Computed values

Compound & Space group & Case & experiment & Functional & Remark & Result \\
\hline
In3AlGaAs5 & Cm & - & - & DFT-PBEsol & doubtful: the gap is so narrow that the bands may be crossed or inverted & calculated band gap 0.1 eV \\
In3AsSb2 & Imm2 & (010) surface, 13.5 Å film & - & DFT-PBEsol & - & γ$_{surf}$ 0.4 J/m^2 \\
ferroelectric LiNbO$_3$ & - & - & volume 10.61 Å³/atom (293 K, diffraction) & r2SCAN+rVV10 & - & atomic volume 10 Å^3/atom \\
ScInN$_2$ & C2/m & - & - & PET-OMat-S (machine-learned potential) & without LO-TO splitting & highest-frequency Γ mode without LO–TO splitting 565 cm-1 \\